DFT results

When TbZnSn2 in P4/nmm, #129 is calculated with r2SCAN meta-GGA, the formation energy from the elements is -0.50 eV/atom. We ran r2SCAN + SOC on potassium metaborate (KBO2) in R-3c, #167 and found that its spin splitting ΔE_VB is 0.00 meV, its coefficient α of the SOC-induced valence-band spin splitting is 0.00 eV Å, its SOC-induced conduction-band spin splitting is 0.00 meV and its spin-splitting coefficient α_CB is 0.00 eV Å. When ferroselite (iron diselenide) is calculated with r2SCAN shifted to the HSE06 gap, the long-wavelength index of refraction is 3.79, the ε_inf is 14.4, the refractive index at a wavelength of 589 nm is 4.83, the long-wavelength refractive-index anisotropy is 0.461, the double refraction for 589 nm light is 0.892 and the direct absorption edge (α = 1 μm⁻¹) is 2.20 eV. We ran r2SCAN shifted to the HSE06 gap on ordered In0.75Ga0.25N in Cm, #8 and found that its long-wavelength index of refraction is 2.60, its ε_inf is 6.76, its refractive index at a wavelength of 589 nm is 2.56, its long-wavelength refractive-index anisotropy is 0.031, its double refraction for 589 nm light is 0.097 and its direct absorption edge (α = 1 μm⁻¹) is 1.07 eV. We ran r2SCAN meta-GGA on SrAgScSe3 in P21/m, #11 and found that its principal component of the electric field gradient at the silver site is 3.60 ×10²¹ V/m², its η of the EFG at Ag is 0.10, its principal component of the electric field gradient at the strontium site is 1.82 ×10²¹ V/m², its η of the EFG at Sr is 0.59, its magnitude of the Sr quadrupole coupling constant is 13.4 MHz and its highest NQR transition frequency for Sr is 2.17 MHz. When Li9CrN5 in P-1 is calculated with r2SCAN shifted to the HSE06 gap, the theoretical optical absorption onset relative to E_g is 0.05 eV, the direct absorption edge (α = 10 μm⁻¹) is 2.48 eV, the direct absorption coefficient at 589 nm is 0.00 per μm and the ideal solar conversion efficiency of a 0.5 micron thick PV cell without phonon-assisted absorption is 16.1 %. We ran r2SCAN meta-GGA on Ca3Cu6(PO4)8 in P1, #1 and found that its cell volume per atom is 12.9 Å³ per atom. When SrRh3BAs in Cmcm, #63 is calculated with r2SCAN meta-GGA, the real dielectric function ε_1(633 nm) is 2.4 and the optical dielectric constant (imaginary part, 633 nm) is 19. When potassium sulfite (K2SO3) in P-3m1, #164 is calculated with r2SCAN meta-GGA, the K_0 is 34 GPa. When Tl2CeBr2Cl4 in C2/m, #12 is calculated with r2SCAN + SOC, the spin splitting ΔE_VB is 0.00 meV, the coefficient α of the SOC-induced valence-band spin splitting is 0.00 eV Å, the SOC-induced conduction-band spin splitting is 0.00 meV and the spin-splitting coefficient α_CB is 0.00 eV Å. When CaPt2AlGe in P4/nmm, #129 is calculated with r2SCAN meta-GGA, the average Bader volume of Ca is 13.3 Å³, the average Bader volume of Pt is 27.8 Å³, the average Bader volume of Al is 7.1 Å³ and the average Bader volume of Ge is 16.4 Å³. When Tl2PbMo2O8 in R-3m is calculated with r2SCAN meta-GGA, the VB1–VB2 splitting is 0.16 eV. When Rb6ZnFeO5 in Cm is calculated with r2SCAN+U shifted to the HSE06 gap, the theoretical optical absorption onset relative to E_g is 0.19 eV, the direct absorption edge (α = 10 μm⁻¹) is 3.99 eV, the direct absorption coefficient at 589 nm is 0.00 per μm and the ideal solar conversion efficiency of a 0.5 micron thick PV cell without phonon-assisted absorption is 12.1 %. When Sr3Pd2Zn in Pnma, #62 is calculated with r2SCAN meta-GGA, the ρλ figure of merit along the worst transport axis is 41.5 ×10⁻¹⁶ Ω m². We ran r2SCAN+U on Rb2Cu2NiF6 in C2/m, #12 and found that its formation energy from the elements is -2.11 eV/atom. We ran r2SCAN+rVV10 on C10H8CdCl2N2 in Pban and found that its elastic tensor component C11 is 141 GPa, its elastic tensor component C12 is 7.5 GPa, its elastic tensor component C13 is 9.1 GPa, its elastic tensor component C22 is 34.6 GPa, its elastic tensor component C23 is 10.9 GPa and its elastic tensor component C33 is 29.3 GPa. We ran r2SCAN shifted to the HSE06 gap on RbBe2P3O10 in C2/c, #15 and found that its long-wavelength index of refraction is 1.53, its ε_inf is 2.33, its refractive index at a wavelength of 589 nm is 1.54, its long-wavelength refractive-index anisotropy is 0.006, its double refraction for 589 nm light is 0.007 and its Abbe number V_d is 92. We ran r2SCAN meta-GGA on Sc2PdZn16 in R3m, #160 and found that its real dielectric function ε_1(633 nm) is -0.51 and its optical dielectric constant (imaginary part, 633 nm) is 20. We ran r2SCAN+rVV10 on Y3P2Te in P63/mmc, #194 and found that its width of the photon-energy range with hyperbolic dispersion is 0.59 eV and its absorptive part ε_2 of the interband dielectric function averaged from 800 to 2500 nm is 8.4. When K7SrY2B15O30 in R32, #155 is calculated with r2SCAN meta-GGA, the cell volume per atom is 13.9 Å³ per atom. As measured, it has a volume of 13.83 Å³/atom (296 K, diffraction). When Ca12PdZn6 in Im-3, #204 is calculated with r2SCAN meta-GGA, the mean Bader charge on calcium atoms is 1.19 e, the mean Bader charge on palladium atoms is -3.67 e and the mean Bader charge on zinc atoms is -1.76 e. We ran r2SCAN shifted to the HSE06 gap + SOC on Li2AcAlO4 in I-42m, #121 and found that its refractive index perpendicular to the c axis at 589 nm is 1.82 and its index of refraction along c at a wavelength of 589 nm is 1.85. We ran r2SCAN meta-GGA on Sr2Pt3CuZn4 in P-4m2, #115 and found that its width of the photon-energy range with hyperbolic dispersion is 0.00 eV and its absorptive part ε_2 of the interband dielectric function averaged from 800 to 2500 nm is 38. When Zr3Co2Cu3 in P-62m, #189 is calculated with r2SCAN meta-GGA, the net magnetization is 0.00 Bohr magnetons per atom.